- ZrNbSe₄ [P2/m, monoclinic]: rev-vdW-DF2 volume 23 Å³ per atom
- B1 YTe: PBEsol volume 28 Å³ per atom; vs expt.: volume 28.30 Å³/atom (diffraction)
- InAl₂Ga₂Sb₅ [P1, triclinic]: HSE06 volume 30 Å³ per atom
- Ti2V2C3 [C2/m], -1.5% biaxial strain in the (001) plane: PET-MAD-S 1.6 (machine-learned potential) volume 11 Å³ per atom
- CrMoSi3C5 [R3m]: SevenNet-l3i5 (machine-learned potential) volume 11 Å³ per atom
- HfGeSe [P4/nmm, tetragonal]: PBEsol volume 18 Å³ per atom; vs expt.: volume 18.61 Å³/atom (diffraction)
- MoSn2S5Se [Cm]: r2SCAN+rVV10 volume 22 Å³ per atom
- ZrNbSi [P6̄2m, hexagonal]: r²SCAN volume 18 Å³ per atom
- VNi [P4/mmm, tetragonal], -1% [001] uniaxial strain: MEAM (force field) volume 12 Å³ per atom
- hcp Hf [P6₃/mmc, hexagonal]: LDA volume 21 Å³ per atom; vs expt.: volume 22.35 Å³/atom (diffraction)
- WCoSi [F4̄3m, cubic]: r²SCAN volume 14 Å³ per atom
- HfTa₂C [Cmmm, orthorhombic]: r²SCAN volume 16 Å³ per atom
- CaGd₃Se₄ [Cmmm, orthorhombic]: SevenNet-0 (machine-learned potential) (remark: not the ground state) volume 25 Å³ per atom
- SnSi₂O₆ [C222, orthorhombic]: rigid-ion Morse (force field) volume 17 Å³ per atom
- CsPCl₆ [F4̄3m, cubic]: r²SCAN volume 33 Å³ per atom
- BaLa₂SnO₆ [R3̄, rhombohedral]: MACE-MPA-0 (machine-learned potential) volume 18 Å³ per atom